Computed values

| formula | symmetry | experiment | method | cell volume per atom [A^3/atom] |
|---|---|---|---|---|
| Cl6CsTa | C2/m | - | r2SCAN | 33.3 |
| S2Sn3Te2 | C2/m | - | PBEsol | 28.4 |
| arsenopyrite-type AsFeTe | - | - | HSE06 | 17.6 |
| Ag2SrZn2 | P4/nmm | - | r2SCAN | 21.7 |
| Nb4Pt | C2/m | - | PBEsol | 16.8 |
| BiBO3 | P21/c | volume = 13.07 Å³/atom (diffraction) | r2SCAN | 13.1 |
| HfTe6Ti2 | P-31m | - | r²SCAN+D3(BJ) | 28.2 |
| CrIr8 | I4/mmm | - | r2SCAN | 14.0 |
| CdHg2STe2 | Cmc21 | - | r2SCAN | 31.8 |
| Si4SOSe6 | Cm | - | HSE06+D3 | 28.2 |
| PbBrI | P-62m | - | AM05 | 32.1 |
| Se8Sn3Zr | P2/m | - | r²SCAN+D3(BJ) | 26.3 |